DFT results

Task: estimate the PBE+D3 result for Sr$_3$BaF$_8$ [#12].
Answer: volume per atom 17.7 A^3/atom

Q: What does WC give for Ni$_3$CoGeSi$_3$ [#6] (remark: doubtful: it includes the strain energy of another functional's geometry)?
A: The E$_{form}$ is -0.52 eV per atom.

Q: What does GGA-PBE give for ZrNbSr$_2$O$_6$ [#123] (under an applied pressure of 10 GPa)?
A: The density of states N(E) averaged over approximately E$_F$ ± 0.2 eV is 0.198 states/eV per atom.

Q: What does PET-OMat-S (machine-learned potential) give for V$_4$CuCaO$_{12}$ [#2]?
A: The isotropic shear modulus μ (Hill approximation) is 25.20 GPa, the isotropic Young's modulus in the Voigt–Reuss–Hill (VRH) scheme is 60.96 GPa, the Poisson's ratio (Voigt–Reuss–Hill average) is 0.209, the polycrystalline P-wave velocity is 4.587 km/s, the S-wave velocity of the polycrystalline material is 2.781 km/s and the elastic Debye temperature θ$_D$ is 378.4 K.

Q: What does r2SCANh give for ScGe$_2$SbTe$_5$ [#156]?
A: The calculated lowest direct bandgap is 0.740 eV.

Task: estimate the DFT-LDA result for a sheet of MoSe$_2$ (in the MoS$_2$ lattice).
Answer: ionization potential (IP) 5.42 eV

Task: estimate the GGA-PBEsol result for BiIn [#71] (under uniaxial strain of -1% in the [100] direction) (remark: doubtful).
Answer: strain energy E$_s$ 0.880 meV per atom

Task: estimate the PW91+U result for Cr$_2$MnS$_4$ [#12] (under uniaxial strain of -1.2% in the [010] direction).
Answer: magnetic moment per atom 0.14 μB per atom
Experimentally, Cr2MnS4 (Fd-3m) has a net moment of 0.176 μB/atom (roughly, in a non-collinear structure of the Yafet–Kittel type, at 1.8 K, by SQUID magnetometry, on a single crystal).

Task: estimate the HSE result for GaSc$_2$N$_3$ [#164].
Answer: calculated lowest direct bandgap 3.223 eV

Task: estimate the GGA-PBE result for WCuKN$_2$ [#115].
Answer: E$_{form}$ 0.16 eV per atom

Q: What does PBE+D3(BJ) give for 2H-SnS$_2$ [#164] ((0001)-plane biaxial strain: -2.4%)?
A: The cell length a is 3.579 angstrom, the length of lattice vector c is 5.916 angstrom, the density is 4.625 g/cm^3, the mean distance to the closest neighbouring atom is 2.559 angstrom, the minimum first-shell coordination distance d$_{min}$ of Sn is 2.559 angstrom and the first-shell Sn bond distance (max.) is 2.559 angstrom.
In experiments on unstrained SnS2 (CdI2 type (C6), P-3m1), a = 3.645 Å. In experiments on unstrained SnS2 (hexagonal, P-3m1), the density is 4.5 g/cm³.

Task: estimate the r²SCAN result for Hg$_4$CdS$_5$ [#160] ((0001)-plane biaxial strain: -2.4%) (remark: doubtful: the gap is so narrow that the bands may be crossed or inverted).
Answer: calculated lowest direct bandgap 0.059 eV

Q: What does GGA-PBE give for Pd$_2$Pt$_2$GeSi$_3$ [#6] (remark: doubtful: it includes the strain energy of another functional's geometry)?
A: The E$_{form}$ is -0.55 eV per atom.

Q: What does GGA-PBE give for AuInCu$_6$S$_4$ [#148]?
A: The volume per atom is 17.8 A^3/atom.

Q: What does GGA-PBE give for AlGa$_2$YN$_4$ [#6]?
A: The average Y-site bond length (4 nearest neighbors) is 2.207 angstrom.

Q: What does r²SCAN give for Ge$_3$Sn$_3$N$_8$ [#6]?
A: The calculated band gap E$_g$ is 0.93 eV.

Q: What does r²SCAN give for Be$_2$Hg$_2$S$_3$Se [#156]?
A: The volume per atom is 20.6 A^3/atom.

Q: What does revPBE give for Fe$_4$AsP [#99] ((001)-plane biaxial strain: -1.2%)?
A: The calculated band gap E$_g$ is 0.00 eV.

Task: estimate the GGA-PBEsol result for Ta$_5$Ti$_3$C$_4$ [#156] (uniaxial ε_[0001] = -1.5%, ε$_⊥$ = 0).
Answer: strain energy E$_s$ 4.319 meV per atom and applied uniaxial stress (σ > 0 for tension) -6.496 GPa

Task: estimate the GGA-PBEsol result for Al$_5$In [#12] (uniaxial ε_[001] = +4.5%, ε$_⊥$ = 0).
Answer: density of states N(E) averaged over approximately E$_F$ ± 0.2 eV 0.447 states/eV per atom, strain energy E$_s$ 10.10 meV per atom and applied uniaxial stress (σ > 0 for tension) 3.633 GPa

Q: What does GGA-PBEsol give for NbLuO$_4$ [#115]?
A: The volume per atom is 10.8 A^3/atom.

Q: What does PET-OMat-S (machine-learned potential) give for Pt$_2$NbTe$_6$ [#12] (remark: doubtful: it includes the strain energy of another functional's geometry)?
A: The E$_{form}$ is -0.29 eV per atom.

Q: What does MACE-MPA-0 (machine-learned potential) give for TaW5Mo2 [Pm] (-2% biaxial strain in the (010) plane)?
A: The strain energy E$_s$ is 22.70 meV per atom and the mean biaxial stress (tension positive) is -11.69 GPa.

Q: What does DFT-LDA give for Ti$_2$Te$_3$ [#163] (under uniaxial strain of -1.6% in the [0001] direction)?
A: The density of states N(E) averaged over approximately E$_F$ ± 0.4 eV is 0.802 states/eV per atom.

Task: estimate the r²SCAN result for Mn$_3$CaSr$_2$O$_9$ [#42].
Answer: magnetic moment per atom 0.60 μB per atom

Q: What does GGA-PBEsol give for BiLi$_6$RbO$_6$ [#166]?
A: The hole effective mass (harmonic mean over directions) is 1.635 m0.

Task: estimate the r²SCAN result for rutile SnO$_2$ [#136].
Answer: calculated lowest direct bandgap 1.769 eV
In the lab, it shows a band gap of 3.62 eV (300 K).

Q: What does PBE+D3(BJ) give for Ga$_2$TeSe [#160] (under an applied pressure of 2 GPa)?
A: The cell length a is 3.889 angstrom, the length of lattice vector c is 23.54 angstrom, the density is 5.590 g/cm^3, the mean distance to the closest neighbouring atom is 2.494 angstrom, the minimum first-shell coordination distance d$_{min}$ of Te is 2.616 angstrom and the first-shell Te bond distance (max.) is 2.616 angstrom.

Q: What does r²SCAN give for La2LuAl3O9 [Cmmm]?
A: The calculated lowest direct bandgap is 4.149 eV.

Q: What does GGA-PBE give for phenacite-type Ge$_3$N$_4$ ((0001)-plane biaxial strain: -1%) (remark: doubtful)?
A: The hole effective mass (harmonic mean over directions) is 1.686 m0 and the strain energy E$_s$ is 3.619 meV per atom.

Q: What does PET-OMat-S+D3(BJ) (machine-learned potential) give for CuSbCl$_4$ [#12]?
A: The volume per atom is 24.5 A^3/atom.

Task: estimate the AM05 result for Sn$_5$CuO$_6$ [#99] (remark: doubtful).
Answer: density of states N(E) averaged over approximately E$_F$ ± 0.4 eV 0.149 states/eV per atom